Simulation summary

formula	space group	system	theory	remark	calculated electronic band gap [eV]	observed
tetrafluorobenzene (C₆H₂F₄)	P2₁/c, #14	-	HSE06+D3(BJ)	-	5.03	-
Sn₃HfO₈	C222, #21	-	hybrid DFT (HSE06)	-	4.29	-
CdHgSeTe	Pmm2	-	hybrid DFT (HSE06)	-	0.49	-
Pb₂NaCuS₂F₂	P4̄m2, #115	-	hybrid DFT (HSE06)	-	2.16	-
Zr₂Hf₂S₇Se	Cm, #8	at 8 GPa	hybrid DFT (HSE06)	-	0.60	-
SnSeO	P3₁, #144	+0.5% biaxial strain in the (0001) plane	B1WC	-	2.02	-
Ga₃PAs₂	C2/m, #12	C2/m order with 56% unlike pairs	hybrid DFT (HSE06)	-	0.00	-
C₁₈H₁₂ClN₃O₃	P1̄, #2	at 2 GPa	r2SCAN+D3(BJ)	-	2.27	-
ZrSeS	P3̄m1, #164	-	r2SCAN+D3(BJ)	-	0.55	ZrSeS (alloy, P-3m1): band gap = 1.32 eV (optical absorption)
AuInS2	P42/m	-	DFT (r2SCAN)	-	3.12	-
K4AuH3	Fmmm	-	hybrid DFT (HSE06)	-	2.79	-
Ba₉Ge₄O	I4/m, #87	+1.5% uniaxial strain along [001]	AM05	doubtful: the gap is so narrow that the bands may be crossed or inverted	0.04	-
A15 Ti3Ir	Pm-3n	-	r2SCAN-L	-	0.00	band gap = 0 eV (A15, a metal, no gap)
Y₅Rh₂O₁₂	C2/m, #12	at 4 GPa	DFT-PBEsol	-	0.00	-
ZrIrCo₄	F4̄3m, #216	+1.5% uniaxial strain along [001], other dimensions held	OFR2	-	0.00	-
Ba2MgHgAs4	I-4m2	-	DFT-PBEsol	-	0.00	-
Mg₂CdHg₂Te₅	C2, #5	-	DFT-PBEsol	-	0.59	-
Mg₂Hg₂S₃Se	Cmm2, #35	on the lattice of Mg2Cd2S3Se	B1WC	-	1.87	-
Ba₂ZrPdO₆	Fm3̄m, #225	-	CAM-B3LYP	-	5.97	-
Hf₂ZrVMn₂Si₄	Cm, #8	+2.4% uniaxial strain along [010], other dimensions held	HISS+SOC	-	0.00	-
Cu₂HgSc₂S₅	Cm, #8	-	hybrid DFT (HSE06)	-	2.10	-
C₇H₆Cl₄N₂O₂	Cc, #9	-	r2SCAN+D3(BJ)	-	2.99	-
Ga2AlB3N6	P-62m	-	HSE06+D3	-	3.33	-
Pb₅Se₄Te	P6₃/mmc, #194	-	hybrid DFT (HSE06)	-	1.33	-